First-principles data

Calculations on BaBeC3 in P4/nmm, tetragonal with r2SCAN+rVV10 yield a volume of 20 Å³/atom.
Calculations on ZrSiSe (zirconium silicon selenide) in P4/nmm, tetragonal with r2SCAN+rVV10 yield a volume of 19 Å³/atom. Experiment gives it a volume of 18.30 Å³/atom (diffraction).
With r²SCAN, we obtain for AsOF in P3_1, trigonal a volume of 21 Å³/atom.
Calculations on MgVSiO4 in Pnma, orthorhombic with r²SCAN yield a volume of 11 Å³/atom.
With r2SCAN+U, we obtain for Ba6Co5NbO17 in R3m, rhombohedral a volume of 14 Å³/atom.
With r2SCAN+rVV10, we obtain for TlLuMg3S5 in P2/m, monoclinic a volume of 20 Å³/atom.
With r2SCAN+rVV10, we obtain for CsAuO2 in Pnma, orthorhombic a volume of 24 Å³/atom.
With r2SCAN+rVV10, we obtain for Sr2HfS4 in I4/mmm a volume of 26 Å³/atom.